* CaMn2P2 (P-3m1), evaluated at temperature T = 600 K: r2SCAN lattice heat conductivity 4.8 W/m·K, isotopically pure lattice thermal conductivity 4.9 W/m·K, lattice thermal conductivity at a crystallite size of 100 nm 3.5 W/m·K, lattice heat diffusivity 2.3 mm²/s, volumetric specific heat at constant volume 2.08 MJ/(m³ K), anharmonic linewidth/frequency (heat-capacity-weighted, %) 2.9
* Cr2HfS4 (C2/m), at 600 K: r2SCAN (remark: metallic, and in good metals electrons carry most of the heat; the lattice part leaves out scattering by electrons, so may be too high) lattice contribution to the thermal conductivity parallel to a 1.5 W/m·K, κL,b 1.8 W/m·K, c-axis lattice thermal conductivity 1.3 W/m·K
* SrZnCoF6 (P-31c), evaluated at temperature T = 300 K: r²SCAN+U lattice contribution to the thermal conductivity parallel to a 3.6 W/m·K, κL,b 3.6 W/m·K, c-axis lattice thermal conductivity 2.9 W/m·K
* Sr2FeO3 (Immm), evaluated at temperature T = 600 K: r²SCAN+U lattice contribution to the thermal conductivity parallel to a 2.6 W/m·K, κL,b 3.9 W/m·K, c-axis lattice thermal conductivity 3.5 W/m·K
* BaGa2O4 (Cc), evaluated at temperature T = 300 K: r2SCAN lattice contribution to the thermal conductivity parallel to a 2.6 W/m·K, κL,b 1.9 W/m·K, c-axis lattice thermal conductivity 3.1 W/m·K
* stannite Cu2ZnGeS4, evaluated at temperature T = 600 K: r2SCAN lattice contribution to the thermal conductivity parallel to a 4.1 W/m·K, κL,b 4.1 W/m·K, c-axis lattice thermal conductivity 3.6 W/m·K
* BaSeS2 (P-421m), at 600 K: r²SCAN+rVV10 lattice heat conductivity 1.1 W/m·K, isotopically pure lattice thermal conductivity 1.1 W/m·K, lattice thermal conductivity at a crystallite size of 100 nm 0.84 W/m·K, lattice heat diffusivity 0.67 mm²/s, volumetric specific heat at constant volume 1.60 MJ/(m³ K), anharmonic linewidth/frequency (heat-capacity-weighted, %) 6.1
* Nd3CuGeS7 (P63), evaluated at temperature T = 600 K: r2SCAN lattice contribution to the thermal conductivity parallel to a 1.2 W/m·K, κL,b 1.2 W/m·K, c-axis lattice thermal conductivity 1.5 W/m·K
* K2Ca3Si3O10 (C2/c), evaluated at temperature T = 300 K: r2SCAN lattice contribution to the thermal conductivity parallel to a 1.8 W/m·K, κL,b 1.3 W/m·K, c-axis lattice thermal conductivity 1.6 W/m·K
* Li2SrSnS4 (I-42m), evaluated at temperature T = 300 K: r2SCAN lattice heat conductivity 2.4 W/m·K, isotopically pure lattice thermal conductivity 2.5 W/m·K, lattice thermal conductivity at a crystallite size of 100 nm 1.9 W/m·K, lattice heat diffusivity 1.5 mm²/s, volumetric specific heat at constant volume 1.66 MJ/(m³ K), anharmonic linewidth/frequency (heat-capacity-weighted, %) 2.6
* ordered Ba0.5Sr0.25Ca0.25Se (P2/m), evaluated at temperature T = 600 K: r²SCAN+rVV10 lattice contribution to the thermal conductivity parallel to a 2.2 W/m·K, κL,b 2.5 W/m·K, c-axis lattice thermal conductivity 2.2 W/m·K
* PtS2 (R-3m), evaluated at temperature T = 300 K: r²SCAN+rVV10 lattice heat conductivity 110 W/m·K, isotopically pure lattice thermal conductivity 110 W/m·K, lattice thermal conductivity at a crystallite size of 100 nm 29 W/m·K, lattice heat diffusivity 60 mm²/s, volumetric specific heat at constant volume 1.83 MJ/(m³ K), anharmonic linewidth/frequency (heat-capacity-weighted, %) 0.23 [experiment: PtS2 (P-3m1): thermal conductivity 85.6 W/(m K) (film, 4 nm, in the basal plane, 295 K, optothermal Raman)]
* CeCrS3 (Pnma), evaluated at temperature T = 300 K: r2SCAN lattice contribution to the thermal conductivity parallel to a 2.8 W/m·K, κL,b 7.7 W/m·K, c-axis lattice thermal conductivity 3.3 W/m·K
* CuGaSeS (I212121), evaluated at temperature T = 300 K: r2SCAN lattice heat conductivity 7.1 W/m·K, isotopically pure lattice thermal conductivity 7.1 W/m·K, lattice thermal conductivity at a crystallite size of 100 nm 3.0 W/m·K, lattice heat diffusivity 3.7 mm²/s, volumetric specific heat at constant volume 1.90 MJ/(m³ K), anharmonic linewidth/frequency (heat-capacity-weighted, %) 2.3
* ordered Ba0.5Sr0.5As (P-62m), evaluated at temperature T = 300 K: r²SCAN+rVV10 lattice heat conductivity 3.1 W/m·K, isotopically pure lattice thermal conductivity 3.1 W/m·K, lattice thermal conductivity at a crystallite size of 100 nm 2.2 W/m·K, lattice heat diffusivity 2.5 mm²/s, volumetric specific heat at constant volume 1.21 MJ/(m³ K), anharmonic linewidth/frequency (heat-capacity-weighted, %) 1.6
* RbErO2 (R-3m), evaluated at temperature T = 600 K: r2SCAN lattice contribution to the thermal conductivity parallel to a 4.7 W/m·K, κL,b 4.7 W/m·K, c-axis lattice thermal conductivity 2.3 W/m·K